{"compound": "ordered In0.5Ga0.5Se", "space_group": "I4/mcm, #140", "observed": "a = 8.051, c = 6.317 Å (X-ray diffraction)", "method": "LDA", "lattice constant a [Å]": 7.782, "lattice constant c [Å]": 6.210, "density [g/cm³]": 6.050, "mean distance to the nearest neighbour [Å]": 2.591, "shortest distance from In to its first shell of neighbours [Å]": 3.105, "longest distance from In to its first shell of neighbours [Å]": 3.284}